ordered W0.75Mo0.25O2 (No. 187)
functional: r²SCAN+rVV10
elastic constant C13: 13.36 GPa
elastic constant C33: 62.23 GPa
elastic constant C44: 13.71 GPa
Poisson's ratio (Hill average): 0.262

CuPt-ordered InP0.5As0.5, under biaxial strain of +1.5% in the (0001) plane
functional: PW91
lowest optical phonon at the zone centre (negative if imaginary): 49.01 cm⁻¹

tin oxide (SnO2) (No. 180), under 6 GPa
functional: PBE+SOC
calculated band gap: 1.77 eV
experiment: SnO2 (rutile, P42/mnm) at ambient pressure: band gap = 3.7 eV

Zr4Nb2CN5 (No. 6), under biaxial strain of -1% in the (100) plane
functional: DFT (PBEsol)
calculated band gap: 0.00 eV

In-Co compound InCo (No. 221)
functional: PET-OMat-S (machine-learned potential)
formation energy: 0.13 eV/atom

B2 ZrRh
functional: WC
formation energy: -0.77 eV/atom

YMnCo (Imma), +2% biaxial strain in the (001) plane, other dimensions held
functional: DFT (PBEsol)
density of states within about 0.2 eV of the Fermi level: 1.081 states/eV per atom
spin polarisation near the Fermi level: -5.81 %
largest spin moment on one atom: 2.351 μB
energy relative to the unstrained cell: 9.005 meV/atom
mean in-plane stress, positive in tension: 4.437 GPa

In2AlP2Sb (No. 44)
functional: DFT (PBEsol)
longest distance from Al to its first shell of neighbours: 2.622 Å

copper zirconium phosphide (Cu2ZrP2) (No. 164)
functional: DFT-LDA
density of states within about 0.2 eV of the Fermi level: 0.140 states/eV per atom

Ti-W compound TiW (No. 65), +1.5% axial strain in the [010] direction
functional: WC
calculated band gap: 0.00 eV

barium iron niobium oxide (Ba2FeNbO6) (No. 38), FM ordering
functional: DFT (r2SCAN)
remark: doubtful: it includes the strain energy of another functional's geometry
formation energy: -2.79 eV/atom

cesium cadmium bromide (CsCdBr3) (No. 221), at the lattice parameters of CsPbBr3
functional: DFT (r2SCAN)
calculated smallest direct gap: 1.113 eV
experiment: unstrained CsCdBr3 (P63/mmc): optical gap = 4.1 eV (experimental value quoted from earlier work)

Sc2SeTe2 (No. 160)
functional: MACE-MPA-0+D3(BJ) (machine-learned potential)
lowest optical phonon at the zone centre (negative if imaginary): 57.66 cm⁻¹

ordered Cd0.5Zn0.5Te (No. 160)
functional: PET-MAD-S 1.6+D3(BJ) (machine-learned potential)
volume: 31.1 Å³/atom

CuPS2 (No. 38)
functional: DFT (PBEsol)
density of states within about 0.2 eV of the Fermi level: 0.321 states/eV per atom
mean Fermi velocity: 5.323 10⁵ m/s

SiGe5N8 (Pm), +1.5% biaxial strain in the (001) plane
functional: HSE06@PBE
calculated smallest direct gap: 3.947 eV

BiI3-type VBr3
functional: DFT-LDA
largest spin moment on one atom: 2.164 μB

TiCo2Al (P4/mmm)
functional: DFT (PBEsol)
density of states within about 0.2 eV of the Fermi level: 0.677 states/eV per atom
mean Fermi velocity: 2.789 10⁵ m/s
spin polarisation near the Fermi level: 17.85 %
largest spin moment on one atom: 0.368 μB
experiment: TiCo2Al (Fm-3m): ordered moment = 0.35 μB (for Co)

CoPd2NiAl4 (I4mm)
functional: optB88-vdW
density of states within about 0.2 eV of the Fermi level: 0.517 states/eV per atom
spin polarisation near the Fermi level: -7.37 %
largest spin moment on one atom: 0.340 μB

Ge2Si3C3Sn2 (No. 156)
functional: MACE-MPA-0 (machine-learned potential)
formation energy: 0.40 eV/atom

Ni-Al compound Ni3Al4 (No. 12), +2% axial strain in the [010] direction
functional: PBE+rVV10L
density of states within about 0.2 eV of the Fermi level: 0.498 states/eV per atom

TaSiAs (P4/nmm), +1% biaxial strain in the (001) plane, other dimensions held
functional: DFT (r2SCAN)
density of states within about 0.2 eV of the Fermi level: 0.261 states/eV per atom
energy relative to the unstrained cell: 3.956 meV/atom
mean in-plane stress, positive in tension: 3.838 GPa

lithium lanthanum bromide (LiLaBr4) (No. 166)
functional: hybrid DFT (HSE06)
calculated smallest direct gap: 3.513 eV

molybdenum germanide (MoGe) (No. 198), (001)-plane biaxial strain: +2%, cell clamped out of plane
functional: DFT (PBE)
calculated band gap: 0.00 eV